{"formula": "orthorhombic MgAg2TeSe4", "sg": "Imma", "case": "Imma ordering, 62% unlike pairs", "xc": "DFT (r2SCAN)", "mean atomic volume [Å³ per atom]": 22.3}
{"formula": "rhombohedral CaPbTl2Se2Br2", "sg": "R3m", "xc": "rev-vdW-DF2", "harmonic average of the effective mass of holes over crystal directions [m₀]": 0.379}
{"formula": "orthorhombic ScTi2As", "sg": "Cmcm", "xc": "DFT (r2SCAN)", "volumetric mass density [g/cm³]": 4.940, "nearest-neighbor distance averaged over all atoms [Å]": 2.647, "a [Å]": 3.595, "lattice constant b [Å]": 10.08, "lattice constant c [Å]": 8.002, "average Ti-site bond length (10 nearest neighbors) [Å]": 2.912}
{"formula": "CuZr2Sb3", "sg": "P-4m2", "case": "-1% biaxial strain in the (001) plane", "experiment": "unstrained CuZr2Sb3 (P-4m2): volume 22.51 Å³/atom (diffraction)", "xc": "DFT (PBEsol)", "mean atomic volume [Å³ per atom]": 21.2}
{"formula": "rhombohedral YRhH6", "sg": "R-3m", "xc": "hybrid DFT (HSE06)", "a [Å]": 4.410, "lattice constant c [Å]": 11.58, "volumetric mass density [g/cm³]": 5.054, "nearest-neighbor distance averaged over all atoms [Å]": 1.728, "min. H–1NN distance [Å]": 1.628, "largest H–ligand distance in the first coordination shell [Å]": 1.628}
{"formula": "rhombohedral CaSbO3", "sg": "R-3", "case": "at the lattice parameters of CaBiO3", "xc": "DFT (PBEsol)", "remark": "doubtful", "harmonic average of the effective mass of holes over crystal directions [m₀]": 1.552}
{"formula": "tetragonal CuAuLi8", "sg": "I4_1/a", "case": "biaxially strained by +0.5% in the (001) plane", "xc": "DFT (r2SCAN)", "mean atomic volume [Å³ per atom]": 16.0}
{"formula": "tetragonal Hf8NiCo3", "sg": "P4/mmm", "case": "biaxially strained by +0.75% in the (001) plane", "xc": "DFT (r2SCAN)", "a [Å]": 3.191, "lattice constant c [Å]": 21.09, "volumetric mass density [g/cm³]": 12.86, "nearest-neighbor distance averaged over all atoms [Å]": 2.760, "min. Hf–1NN distance [Å]": 2.745, "largest Hf–ligand distance in the first coordination shell [Å]": 3.193}